Calculated properties

DFT-HSE06 gives CdZn3Se2Te2 (Cm) a minimum optical phonon frequency ω_min at the Γ point (imaginary modes negative) of 40.65 1/cm.

PET-OMAD-S+D3(BJ) (machine-learned potential) predicts that SrCaNI (R-3m) has an isotropic shear modulus μ (Hill approximation) of 36.12 GPa, a VRH-averaged elastic modulus E of 89.06 GPa, an elastic tensor component C11 of 109.4 GPa, an elastic tensor component C12 of 34.11 GPa, an elastic tensor component C13 of 28.43 GPa and an elastic tensor component C33 of 100.3 GPa.

DFT-r2SCAN gives BaPtZn (P6_3/mmc) (+1% uniaxial strain along [11-20]) a minimum optical phonon frequency ω_min at the Γ point (imaginary modes negative) of 47.52 1/cm.

r²SCAN+D3(BJ) gives NiAgC4N4 (Cmcm) a volume of 16.0 Å3/atom.

DFT-r2SCAN predicts that PbCdSSe (P3m1) has an E_f of -0.70 eV atom⁻¹.

Experimentally, H4NF (solid, P63mc) has a density of 1 g/cm³ (298 K). DFT-r2SCAN predicts that H4NF (P-43m) has a lattice parameter a of 3.261 Å, a crystal density of 1.774 g cm⁻³, a mean nearest-neighbor separation of 1.161 Å and an avg. distance from N to its 4 NNs of 1.036 Å.

PET-OMAD-S (machine-learned potential) gives magnesium orthogermanate (Mg2GeO4) (Fd-3m) (-3% uniaxial strain along [001]) a minimum optical phonon frequency ω_min at the Γ point (imaginary modes negative) of 189.3 1/cm.

Experimentally, unstrained AgInS2 (I-42d) has a band gap of 1.87 eV (300 K). DFT-PBEsol predicts that chalcopyrite silver indium disulfide (+2% uniaxial strain along [100], other dimensions held) has a calculated band gap of 0.23 eV.